First-principles data

PBE gives Sc2InAlO6 [R3] a hole effective mass mh* harmonically averaged over directions of 1.671 mₑ.
LDA predicts that calcite-type GaBO3 [R-3c] (-1.5% uniaxial strain along [1-100]) (remark: doubtful) has a hole effective mass mh* harmonically averaged over directions of 1.348 mₑ.
PBEsol gives cubic SnK4S4 [P-43m, cubic] (remark: doubtful) a hole effective mass mh* harmonically averaged over directions of 5.834 mₑ.
PW91 predicts that YScAl2N4 [C2] has a hole effective mass mh* harmonically averaged over directions of 0.432 mₑ and a total energy minus that of the Pmm2 configuration in which 46% of pairs are unlike of 13.00 meV/atom.
AM05 gives cubic MgO (magnesium oxide) [Fm-3m, cubic] a hole effective mass mh* harmonically averaged over directions of 0.844 mₑ.
r2SCAN gives tetragonal lead titanate [P4mm, tetragonal] (+0.8% strain applied along the [110] axis) a hole effective mass mh* harmonically averaged over directions of 0.519 mₑ, a strain energy of 0.484 meV/atom and a σ (uniaxial, tension positive) of 1.107 GPa.
PBEsol predicts that Pb2Cd3S4Se [Imm2] has a hole effective mass mh* harmonically averaged over directions of 0.862 mₑ.
PBEsol gives cubic Hf5SiN8 [F-43m, cubic] a hole effective mass mh* harmonically averaged over directions of 0.682 mₑ.
PBEsol predicts that rhombohedral Ca3SbPO8 [R3m, rhombohedral] (fixed Ca3AsPO8 cell) (remark: doubtful) has a hole effective mass mh* harmonically averaged over directions of 2.008 mₑ.
RPBE gives trigonal Al3As2Sb [P3m1, trigonal] a hole effective mass mh* harmonically averaged over directions of 0.234 mₑ.
PBEsol predicts that tetragonal SnK2BrClI4 [I4mm, tetragonal] (remark: doubtful: the gap is so narrow that the bands may be inverted) has a hole effective mass mh* harmonically averaged over directions of 0.756 mₑ.
PBEsol predicts that cubic ZrRb4Se4 [P-43m, cubic] (-2% equibiaxial strain in (110)) (remark: doubtful) has a hole effective mass mh* harmonically averaged over directions of 4.591 mₑ.
WC gives La2NF2Br [P-6m2] a hole effective mass mh* harmonically averaged over directions of 2.427 mₑ.
r2SCAN+D3(BJ) predicts that trigonal ordered MoS0.5Se1.5 [P-3m1, trigonal] (-0.75% equibiaxial strain in (0001)) has a hole effective mass mh* harmonically averaged over directions of 1.096 mₑ.
SCAN gives trigonal Li2ZrF6 (lithium hexafluorozirconate) [P-31m, trigonal] (-1% equibiaxial strain in (0001)) (remark: doubtful) a hole effective mass mh* harmonically averaged over directions of 4.097 mₑ.
optB88-vdW gives tetragonal PbF4 (lead tetrafluoride) [I4/mmm, tetragonal] (pressurized to 2 GPa) (remark: doubtful) a hole effective mass mh* harmonically averaged over directions of 3.510 mₑ.
SCAN gives orthorhombic Sn2ZrSr3O9 [Cmmm, orthorhombic] (-1% equibiaxial strain in (010)) a hole effective mass mh* harmonically averaged over directions of 1.149 mₑ.
r2SCAN predicts that monoclinic In2GeSiO7 [Cm, monoclinic] (-2% equibiaxial strain in (010)) (remark: doubtful) has a hole effective mass mh* harmonically averaged over directions of 1.984 mₑ.
PBEsol gives rhombohedral BiNbLi2O6 [R3, rhombohedral] a hole effective mass mh* harmonically averaged over directions of 2.066 mₑ.
PBE gives cubic ScAlO3 (scandium aluminate) [Pm-3m, cubic] a hole effective mass mh* harmonically averaged over directions of 0.638 mₑ.
PBEsol gives tetragonal MgKCsS2 [P-4m2, tetragonal] (remark: doubtful) a hole effective mass mh* harmonically averaged over directions of 2.513 mₑ.
When WSe2 (1H monolayer, P63/mmc) is measured, the hole mass is 0.42 m_e (monolayer, doped, scanning SET compressibility). GFN1-xTB (tight binding) predicts that 2H-tungsten diselenide has a hole effective mass mh* harmonically averaged over directions of 0.771 mₑ.
PBE predicts that hexagonal TiGe [P6_3mc, hexagonal] (fixed SnGe cell) (remark: doubtful) has a hole effective mass mh* harmonically averaged over directions of 1.225 mₑ.
PBEsol predicts that GaAlSb2 [Cm] (+3.6% uniaxial strain along [100]) has a hole effective mass mh* harmonically averaged over directions of 0.079 mₑ, a strain energy of 9.957 meV/atom and a σ (uniaxial, tension positive) of 3.087 GPa.